DFT results

r2SCAN gives rhombohedral NaSr3NbO6 in R-3c a bulk modulus K of 101 GPa. r2SCAN+rVV10 gives tetragonal Sr2Sc2Sb2S in I4/mmm a bulk modulus K of 54 GPa. r2SCAN predicts that monoclinic Ca3PtZn3 in C2/m has a bulk modulus K of 44 GPa. r2SCAN gives orthorhombic Sc5Rh2Ga5 in Immm a bulk modulus K of 106 GPa. r2SCAN gives hexagonal Y3Pd2PtSn3 in P-62m a bulk modulus K of 108 GPa. r2SCAN predicts that Zr6AgBi2 in P-62m has a bulk modulus K of 109 GPa. r2SCAN predicts that α-ThSi2-type lanthanum digermanide has a bulk modulus K of 70 GPa. r2SCAN+U predicts that triclinic CuCoF6 in P-1 has a bulk modulus K of 41 GPa. r2SCAN predicts that tetragonal MgPt9Zn2 in P4/mmm has a bulk modulus K of 225 GPa. r2SCAN gives orthorhombic CaCuSn4 in Cmcm a bulk modulus K of 54 GPa. r2SCAN gives alpha-LiSiON a bulk modulus K of 112 GPa. r2SCAN predicts that tetragonal Ca2CoPt3Si4 in P-4m2 has a bulk modulus K of 131 GPa. r2SCAN+U predicts that Cs2RbMn2F7 in I4/mmm has a bulk modulus K of 46 GPa. r2SCAN+U gives LuFe2O4 in C2/m a bulk modulus K of 168 GPa. In the lab, it shows a bulk modulus of 132 GPa (powder, 298 K, synchrotron XRD in a diamond anvil cell). r2SCAN gives rhombohedral SrPdF6 in R-3 a bulk modulus K of 20 GPa. r2SCAN gives orthorhombic NaMg2TcN4 in Pmn2_1 a bulk modulus K of 99 GPa.